Calculated properties

Ga₄V₂Sc in I4/mmm; DFT-r2SCAN; crystal density: 6.60 g cm⁻³
PdMgSr in P-62m; DFT-r2SCAN; cell volume per atom: 24.9 Å^3/atom
Ni₆NbSc in Pmm2; DFT-r2SCAN; planar-surface α_s: 39 %; −ε′/ε″ (800 nm): 0.00; R(800 nm): 59 %; visible light transmission (VLT) at 10 nm film thickness: 16 %
ZnSrO₂ in P4/mmm; DFT-HSE06; calculated VBM–CBM gap: 0.59 eV [experiment: ZnSrO2 (Pnma): band gap = 3.95 eV (nanostructure, optical absorption edge)]